crystal & space group & system & theory & result & experimental value \\
\hline
CdI2-type GeI$_2$ & P$\bar{3}$m1 & - & r²SCAN+rVV10 & calculated band gap 2.19 eV & band gap 2.59 eV (optical measurement) \\
Os6AlSi & P4/mmm & on the lattice of Ni6AlSi & PBEsol & density of states within about 0.2 eV of the Fermi level 1.050 states/eV per atom & - \\
FN$_3$O$_2$S & Cc & P = 1 GPa & r²SCAN+D3(BJ) & lowest optical phonon at the zone centre (negative if imaginary) 55.82 cm⁻¹ & - \\
intermetallic MgScCu$_4$ & F$\bar{4}$3m & uniaxial strain ε = -1% along [111] & OFR2 & calculated band gap 0.00 eV & - \\